Computed values

GGA-PBE predicts that B1 zinc oxide (+2% (111) biaxial strain) has an atomic volume of 10.4 Å³/atom. In the lab, unstrained ZnO (P63mc) shows a volume of 11.80 Å³/atom (diffraction).
rigid-ion Morse (force field) predicts that ordered Ge0.25Si0.75O2 (C2) has an atomic volume of 14.5 Å³/atom.
PET-OMat-S (machine-learned potential) gives Li2AuBi (F-43m) an atomic volume of 19.8 Å³/atom. Experimentally, Li2AuBi (F-43m) has a volume of 18.38 Å³/atom (diffraction).
LDA predicts that cesium magnesium bromide (P63/mmc) has an atomic volume of 30.2 Å³/atom.
LDA gives ordered ZnS0.5Te0.5 (P3m1) (P3m1-type order, 38% pairs of dissimilar atoms) an atomic volume of 22.9 Å³/atom.
PBE+SOC predicts that Sn3SiGe4 (P3m1) has an atomic volume of 28.0 Å³/atom.
GGA-PBEsol gives ordered Cd0.5Zn0.5Te (P3m1) an atomic volume of 31.1 Å³/atom.
GGA-PBEsol predicts that dihafnium nitride (P42/mnm) (-1% (001) biaxial strain) has an atomic volume of 14.8 Å³/atom.
SevenNet-l3i5 (machine-learned potential) gives Ba3TaTi2O9 (P4/mmm) an atomic volume of 13.6 Å³/atom.
GGA-PBEsol predicts that CuAu-I ordered InGaAs2 (P-4m2) has an atomic volume of 25.4 Å³/atom.
GGA-PBE predicts that ZnTaO3 (Pm-3m) has an atomic volume of 12.7 Å³/atom.
r²SCAN predicts that monoclinic sodium yttrium chloride has an atomic volume of 24.8 Å³/atom. When it is measured, the volume is 25.23 Å³/atom (293 K, diffraction).
GGA-PBEsol gives CdZnW2O8 (P2) (uniaxial strain ε = -1.2% along [100]) an atomic volume of 11.7 Å³/atom.
r²SCAN predicts that Pb2BiNbO6 (P4/mmm) (under 4 GPa pressure) has an atomic volume of 14.7 Å³/atom.
SevenNet-0 (machine-learned potential) gives Ba2CuSe3 (P-6) an atomic volume of 39.8 Å³/atom.
r²SCAN gives niobium nitride (P63mc) an atomic volume of 13.1 Å³/atom. In the lab, NbN (Fm-3m) shows a volume of 10.50 Å³/atom (diffraction).